{"compound": "Zr2WMoN4", "space_group": "Cm", "method": "r2SCAN+rVV10", "computed electronic band gap [eV]": 0.00}
{"compound": "Ta3TiC4", "space_group": "Pm-3m", "method": "DFT (PBEsol)", "density of states within about 0.2 eV of the Fermi energy [states/eV per atom]": 0.303}
{"compound": "rutile FeF2", "space_group": "P4_2/mnm", "system": "+0.5% axial strain in the [001] direction", "experiment": "unstrained FeF2 (P42/mnm): volume 12.16 Å³/atom (diffraction)", "method": "SevenNet-0 (machine-learned potential)", "volume per atom [Å3/atom]": 12.8}
{"compound": "GeSiO4", "space_group": "Cmmm", "system": "(001) biaxial strain, ε = -1%", "method": "DFT (PBEsol)", "electron effective mass [m0]": 0.35}
{"compound": "rock-salt SnAs", "space_group": "Fm-3m", "method": "PET-OMAD-S (machine-learned potential)", "incompressibility [GPa]": 69}
{"compound": "Pd3Ni5Si8", "space_group": "Cm", "system": "+1.5% axial strain in the [001] direction", "method": "DFT (PBEsol)", "computed electronic band gap [eV]": 0.00}
{"compound": "PtNi3Si4", "space_group": "Pm", "method": "DFT (PBE)", "shortest center-to-vertex distance in the Ni coordination polyhedron [Å]": 2.262, "longest Ni bond length in the first coordination shell [Å]": 2.799}
{"compound": "Al2ScInN4", "space_group": "P2/m", "system": "+0.8% axial strain in the [001] direction", "method": "SCAN", "strain energy [meV/atom]": 0.743, "σ (uniaxial, tension positive) [GPa]": 3.312}
{"compound": "wurtzite ZnSe", "space_group": "P6_3mc", "system": "(0001) biaxial strain, ε = +1%", "experiment": "unstrained ZnSe (P63mc): volume 22.39 Å³/atom (diffraction)", "method": "DFT (PBE)", "volume per atom [Å3/atom]": 24.0}
{"compound": "B2NAs", "space_group": "C2/m", "method": "rVV10", "mass per unit volume [g/cm³]": 4.055, "average nearest-neighbour interatomic distance [Å]": 1.641, "lattice parameter a [Å]": 13.25, "lattice constant b [Å]": 2.649, "lattice constant c [Å]": 5.384, "β angle of the conventional unit cell [deg]": 106.6}
{"compound": "Cs2AgSbBr6 double perovskite", "system": "(001) biaxial strain, ε = -3%", "method": "DFT (PBEsol)", "computed smallest direct gap [eV]": 1.757}
{"compound": "cubic Fe3O4", "system": "+2.4% [111] uniaxial strain, lateral dimensions fixed", "method": "DFT (PBE)", "remark": "not the ground state", "computed electronic band gap [eV]": 0.00}